First-principles data

Q: What does PBE+D3 give for CaCuP2O7 (No. 14) (remark: of the electrons alone, at long wavelengths)?
A: The refraction index is 1.89 and the double refraction is 0.198.

Task: estimate the HSE06 result for BaGa2Ge2O8 (No. 14) (remark: of the electrons alone, at long wavelengths).
Answer: refraction index 1.65 and double refraction 0.0221

Task: estimate the r²SCANh result for rock-salt AgCl (Fm-3m) (remark: of the electrons alone, at long wavelengths).
Answer: refraction index 2.05 and double refraction 0.000
Experiment gives AgCl (Fm-3m) a refractive index of 2.071 (at 589.3 nm).

Q: What does r2SCAN give for NaBa4Sb3O12 (No. 229) (lattice parameters and atomic positions from r2SCAN+rVV10) (remark: of the electrons alone, at long wavelengths)?
A: The refraction index is 2.00 and the double refraction is 0.000.

Q: What does r²SCAN+rVV10 with independent particles and G0W0's gap, at long wavelengths give for TlCl (No. 221) (lattice parameters and atomic positions from r2SCAN+rVV10)?
A: The refraction index is 2.18 and the double refraction is 0.000.
Experiment gives it a refractive index of 2.25 (printed as n_e).

Task: estimate the PBEsol result for powellite (CaMoO4) (remark: of the electrons alone, at long wavelengths).
Answer: refraction index 2.02 and double refraction 0.0116
In experiments on it, the refractive index is 1.974 (powellite, tetragonal, at 589 nm) and the size of the birefringence is 0.011 (powellite, at 589 nm).

Q: What does revPBE give for Be2(BO3)(OH) (Pbca) (remark: of the electrons alone, at long wavelengths)?
A: The refraction index is 1.60 and the double refraction is 0.0819.
Experiment gives it a refractive index of 1.587 (hambergite, at 589 nm, mean of principal indices) and a size of the birefringence of 0.072 (hambergite, single crystal, at 589 nm).

Q: What does PBE give for scheelite SrWO4 (No. 88) (remark: of the electrons alone, at long wavelengths)?
A: The refraction index is 1.86 and the double refraction is 0.00961.
In experiments on it, the refractive index is 1.9267 (scheelite, single crystal, at 435.8 nm, in the basal plane, minimum deviation prism).

Q: What does PBEsol give for CsCl-type CsI (No. 221) (lattice parameters and atomic positions from r2SCAN+rVV10) (remark: on the structure from r²SCAN+rVV10, of the electrons alone, at long wavelengths)?
A: The refraction index is 1.86 and the double refraction is 0.000.
Experiment gives it a refractive index of 1.8 (298 K, Tl-activated).

Q: What does r2SCAN give for KClO4 (Pnma) (on the r2SCAN+D4 structure) (remark: of the electrons alone, at long wavelengths)?
A: The refraction index is 1.49 and the double refraction is 0.00397.
When it is measured, the refractive index is 1.4717.

Task: estimate the B3LYP result for α-Al2O3 (R-3c) (remark: of the electrons alone, at long wavelengths).
Answer: refraction index 1.73 and double refraction 0.00527
In experiments on it, the refractive index is 1.768 (sapphire, single crystal, at 587.6 nm) and the size of the birefringence is 0.008 (sapphire, single crystal, at 1053 nm).

Task: estimate the HSEsol result for NdPO4 (P21/c) (remark: of the electrons alone, at long wavelengths).
Answer: refraction index 1.79 and double refraction 0.0647
In the lab, it shows a refractive index of 1.86 (monazite, at 589 nm, greatest principal value, natural mineral).

Q: What does PBEsol give for BaNd2ZnO5 (I4/mcm) (remark: of the electrons alone, at long wavelengths)?
A: The refraction index is 2.21 and the double refraction is 0.0221.

Task: estimate the HSE06 result for BaEr2ZnO5 (No. 62) (remark: of the electrons alone, at long wavelengths).
Answer: refraction index 1.99 and double refraction 0.0152

Q: What does PBE+D3 give for 2H-ZnS (remark: of the electrons alone, at long wavelengths)?
A: The refraction index is 2.42 and the double refraction is 0.0262.
In the lab, ZnS (phase not stated) shows a refractive index of 2.356 (298 K). In the lab, ZnS (wurtzite, P63mc) shows a size of the birefringence of 0.004 (single crystal, at 1400 nm).

Q: What does PBE+D3 give for perovskite RbMnF3 (remark: of the electrons alone, at long wavelengths)?
A: The refraction index is 1.63 and the double refraction is 0.000.
As measured, it has a refractive index of 1.459.